Calculated properties

Pb$_{6}$S$_{3}$Se$_{5}$Zn$_{2}$ (space group #6), Se$_\text{S}^{0}$ center (next to 3 Zn), 32-atom cell, from the pure elements by PET-OMat-S (machine-learned potential) → ΔE$_{f}$ -0.10 eV
Hg$_{3}$MgO$_{3}$S (space group #156) by PBEsol → calculated band gap 0.00 eV
CuGaS2 (space group P4/mmm) by r²SCAN → volume 15.8 A^3/atom [experiment: CuGaS2 (I-42d): volume 18.75 Å³/atom (diffraction)]
Hf3Ti3Cr2N8 (space group Immm) by r²SCAN → DOS within ~0.4 eV of E$_{F}$ 0.368 states/eV per atom, spin polarization near the Fermi level 8.51 %, largest local magnetic moment (spin contribution) 2.880 μ_B, Ti$_{3}$CrN$_{4}$–Hf$_{3}$CrN$_{4}$ mixing energy (P4/mmm endmembers as reference) 12.24 meV per atom
Hf$_{4}$PtCd intermetallic (space group #12), (100) facet, 11.3 Å film by PBEsol → mean nearest-neighbour (NN) spacing 2.797 Å, film thickness measured between the outermost atomic centers 9.394 Å, shortest interatomic distance 2.650 Å
indium gallium aluminum oxide (InGa$_{2}$AlO$_{6}$) (space group #146), Sn$_\text{In}$ center, 1 in 4 by PBEsol → lattice parameter a 5.107 Å, unit cell dimension c 13.51 Å, mean dopant–neighbour distance over the 6 closest atoms 2.162 Å, relative variation of the volume per atom 0.945 %
NbP (space group P-6m2), neutral O interstitial, 36-atom cell by PBE → DOS within ~0.4 eV of E$_{F}$ 0.272 states/eV per atom
cadmium magnesium sulfide (Cd$_{2}$MgS$_{3}$) (space group #156), (11$\bar{2}$0) facet, 6.1 Å film by HSE06@PBE → calculated band gap 3.15 eV
tantalum carbide (TaC) (space group #186), (10$\bar{1}$0) facet, 8.8 Å film by PBEsol → mean nearest-neighbour (NN) spacing 2.033 Å, film thickness measured between the outermost atomic centers 7.821 Å, shortest interatomic distance 1.997 Å
In$_{2}$SeTe (space group #156), nanosheet, 3 layers by HSE06@PBE (remark: doubtful) → valence band maximum below the vacuum level 5.70 eV
zirconium tantalum carbide (ZrTa$_{5}$C$_{6}$) (space group #164), v$_\text{Ta}^{0}$ center (site 1 of 3), 48-atom cell, from the pure elements by PBEsol → ΔE$_{f}$ 5.94 eV
sodium tetrathiostannate (Na$_{4}$SnS$_{4}$) (space group #114) by PBE → volume 24.5 A^3/atom